First-principles data

Cu3MgS8 (C2/m); r2SCAN; average volume per atom: 17.1 Å^3/atom
4Hb-TaS2 (#194); optB86b-vdW; ΔEf: -1.13 eV per atom [expt.: TaS2 (phase not stated): formation enthalpy = -354 kJ/mol (298.15 K)]
tetragonal Ca3InS4 (#139); r²SCAN+rVV10, from the optical spectrum; Drude plasma energy ħω_p: 2.94 eV
triclinic In2(C2O4)(SeO3)2·4H2O (#2); HSE06; computed E_gap: 5.08 eV
triclinic SbI3Cl8 (#2); HSE06; computed minimum vertical gap between the valence and conduction bands: 2.21 eV
rhombohedral KInI2 (#166); r2SCAN; net magnetic moment μ: 0.00 Bohr magnetons per atom
delafossite CuRhO2 (#166); DD-r²SCANH with spin-orbit coupling; computed E_gap: 1.89 eV [expt.: optical gap = 1.9 eV (roughly, at an unstated temperature, by diffuse reflectance, on a powder)]
tetragonal Ag2GeP2 (#122); r²SCAN+rVV10; computed E_gap: 0.00 eV
tetragonal Zr4CoP (#124), double counting: fixed, kelvin: 600; PBEsol+DMFT at 600 K with a fixed double counting; magnetic-ion contribution to the states at the poorer edge of the DMFT gap (0 if there is no gap or a wide band sets it): 0.0 %
LaTe2 (P4/nmm); r2SCAN; mass per unit volume: 6.74 g cm⁻³; formation energy with respect to competing phases: 5 meV atom⁻¹; cohesive energy per atom: 4.44 eV per atom; D(EF): 0.17 per eV per atom [expt.: density = 6.82 g/cm³ (Fe2As structure)]
cubic Ti3In (#223); anisotropic Eliashberg theory in r²SCAN; r2SCAN superconducting critical temperature from the anisotropic Eliashberg equations: 3.1 K
1T-NiTe2 (#164); r²SCAN+rVV10; mass per unit volume: 7.70 g cm⁻³; cohesive energy per atom: 3.55 eV per atom; D(EF): 0.52 per eV per atom [expt.: density = 7.52 g/cm³ (CdI2 type, X-ray density, second preparation, X-ray powder diffraction)]
tetragonal K4CO4 (#82); r2SCAN; net magnetic moment μ: 0.00 Bohr magnetons per atom
hexagonal HfBe2 (#191); r²SCAN+rVV10; average volume per atom: 13.0 Å^3/atom
tetragonal Ba2Sr2As2O (#139); r2SCAN; electronic part of the relative permittivity (εel): 7.17; lowest optical phonon frequency ω_opt(Γ): 61 cm⁻¹; top of the phonon spectrum at Γ with the LO–TO correction applied: 353 cm⁻¹; mean wavenumber of the polar vibrational modes: 81 cm⁻¹
PbBrCl (P4/nmm); r2SCAN; net magnetic moment μ: 0.00 Bohr magnetons per atom
monoclinic KBiTi2O6 (#12); HSE06; computed E_gap: 3.35 eV [expt.: K0.5Bi0.5TiO3 (alloy, P4mm): optical gap = 3.01 eV (ceramic, direct, UV-visible)]
trigonal CsYTe2 (#156); r²SCAN+rVV10; hole density-of-states effective mass: 1.63 mₑ; splitting between the top two valence bands at the VBM: 0.00 eV; smallest energy separation to the next band among states near the valence band maximum: 0.00 eV
zinc blende GeSi; r²SCAN+rVV10; electron density-of-states effective mass: 1.20 mₑ; smallest principal value of the conduction-band effective mass tensor: 0.29 mₑ; heaviest principal electron mass: 0.29 mₑ; vertical energy gap from the conduction band edge to the next band up: 0.73 eV; hole density-of-states effective mass: 0.95 mₑ; effective hole mass mh* along the direction of smallest mass: 0.25 mₑ
monoclinic Hg3ZrTe2Br6 (#15); r²SCAN+rVV10; net magnetic moment μ: 0.00 Bohr magnetons per atom
hexagonal HfZr (#187); PBEsol; phonon-limited electrical resistivity at 300 K in the lowest-resistivity direction: 29.81 uOhm cm; ratio of the largest to the smallest principal resistivity: 1.12; ρph(77 K) from Ziman's resistivity formula: 5.80 uOhm cm; relative temperature coefficient of the electron-phonon resistivity, d(ln ρ)/dT, at 300 K: 0.35 % per K; electron momentum relaxation time at 300 K (Drude model): 10.0 fs; Drude plasma frequency ωp from PBEsol: 3.90 eV
trigonal Tm2O2Se (#164), temperature: 300, carriers: holes, doping: 19; strained cells' stresses (PBEsol); longitudinal modulus used as AMSET input: 226 GPa
ZrZnIn2 (P4/mmm); PBEsol; average volume per atom: 19.5 Å^3/atom
ThTe2I2 (P-1); HSE06; computed E_gap: 1.90 eV
cubic Mo6IrSi (#200); time-dependent LDA; TDDFT principal electron energy-loss peak position: 24.8 eV
tetragonal Lu2NiPd (#123); linear response in r²SCAN; electron-phonon mass enhancement parameter λ at the r2SCAN level: 0.28
Rb2LiVO4 (Cmc21); HSE06; computed E_gap: 5.62 eV [expt.: optical gap = 3.8 eV (at an unstated temperature, by diffuse reflectance, on a polycrystalline sample)]
rhombohedral BaSbO3 (#148); r2SCAN; mass per unit volume: 6.68 g cm⁻³; formation energy with respect to competing phases: 69 meV atom⁻¹; cohesive energy per atom: 4.82 eV per atom
tetragonal Cu8P (#139); r2SCAN; mass per unit volume: 8.60 g cm⁻³; formation energy with respect to competing phases: 46 meV atom⁻¹; cohesive energy per atom: 3.83 eV per atom; D(EF): 0.31 per eV per atom
K2Al2As2O7 (R-3m); r²SCAN+rVV10; ΔEf: -2.33 eV per atom
cubic Li2MgPt (#216); r2SCAN; width of the energy window where the principal components of Re ε differ in sign: 0.00 eV; C*: 13; lightness index L*: 88; a*: -4; b* (yellowness/blueness): 13; minimum plasma frequency over polarization directions: 6.08 eV
trigonal Na8Ga26N25 (#156); r2SCAN; mass per unit volume: 4.78 g cm⁻³; formation energy with respect to competing phases: 37 meV atom⁻¹; cohesive energy per atom: 3.95 eV per atom; D(EF): 0.07 per eV per atom